Crystal  Symmetry  Case  experiment  Theory  Remark  Result
pure-silica chabazite (SiO₂)  -  -  -  a fit to the RPA's screening (on r2SCAN's bands)  -  reciprocal screening length 1.22 Å⁻¹
Zn2BeF6  P-31m  -  -  r2SCAN+rVV10  -  net magnetic moment μ 0.00 μB per atom
Li₂AuBi  F4̄3m  -  -  r2SCAN+rVV10  -  bulk modulus B_0 56 GPa
6H-PbI₂  -  -  PbI2 (hexagonal, P-3m1): band gap 2.3 eV (300 K, direct)  G0W0 with spin-orbit coupling  -  calculated electronic band gap 2.61 eV
Li₄CuTeO₆  C2/m  -  -  r²SCAN  -  crystallographic density D_x 4.39 g/cm^3; cohesive energy E_c 4.18 eV atom⁻¹
YNi₂O₄  I4₁/a  -  -  r²SCAN  -  volume 10.5 Å³/atom
CsLa₃O₅  R3m  -  -  HSE06  -  calculated direct band gap 4.19 eV
VMnGe  P6̄2m  -  -  r²SCAN  -  net magnetic moment μ 0.54 μB per atom
NbIrBe  P6̄2m  -  -  r²SCAN  -  net magnetic moment μ 0.00 μB per atom
Co3CdN  Pm-3m  -  volume 11.34 Å³/atom (diffraction)  GGA-PBE  -  volume 11.3 Å³/atom
V₃Os₃Be₂  R32  -  -  r²SCAN  -  ΔH_f -0.33 eV atom⁻¹
HgF₂  Pnma  -  -  GGA-PBE  -  net magnetic moment μ 0.00 μB per atom
Pb₂HfTiO₆  R3m  -  -  HSE06  -  calculated electronic band gap 3.91 eV
MnV₃O(OH)₁₀·H₂O  Pc  -  -  r2SCAN+U+rVV10  the magnetic order is undecided  largest local moment 4.14 Bohr magnetons; saturation magnetization 0.53 T
AsCl₅  I4₁/amd  -  -  r2SCAN+D3  -  calculated electronic band gap 1.45 eV
AgCuF₃  Pnma  -  -  r²SCAN  -  largest local moment 0.74 Bohr magnetons; saturation magnetization 0.00 T; ferromagnetic stabilization energy relative to the lowest competing magnetic order -34 meV per magnetic atom
FeWO₄  F4̄3m  -  FeWO4 (P2/c): ordered moment 4.75 μB (for Fe, at 30 K, by neutron diffraction, on a powder)  GGA-PBE  -  largest local moment 3.19 Bohr magnetons; saturation magnetization 0.29 T; Fermi-level spin polarization magnitude 100 %; ferromagnetic stabilization energy relative to the lowest competing magnetic order 29 meV per magnetic atom
Sr₂Sb₂O₂S₃  P2/c  -  -  r²SCAN  -  net magnetic moment μ 0.00 μB per atom
LiHoF₄  I4₁/a  -  saturation moment per atom 1.16 μB (scheelite, 4.2 K)  r2SCAN+rVV10  4f moments left out  net magnetic moment μ 0.00 μB per atom
LiOH  P4/nmm  compare: structure  volume 9.08 Å³/atom (diffraction), formation enthalpy -487.2 kJ/mol (tetragonal, 298 K)  GGA-PBE  -  V_atom (PBE) 9.76 Å³/atom; energy of formation calculated with the PBE functional -1.557 eV atom⁻¹
CaAlAsS  P3m1  -  -  r²SCAN  -  volume 23.4 Å³/atom
Mn₂FeZnC  P4/mmm  -  -  r²SCAN  -  crystallographic density D_x 6.76 g/cm^3; energy above the lowest-energy combination of other phases 38 meV/atom; cohesive energy E_c 4.09 eV atom⁻¹; Fermi-level density of states 0.36 per eV per atom
BeZrN₂  P2₁/c  -  -  GGA-PBE  -  ΔH_f -1.24 eV atom⁻¹
Rb2AuIn  Cmcm  -  -  r²SCAN  -  volume 41.5 Å³/atom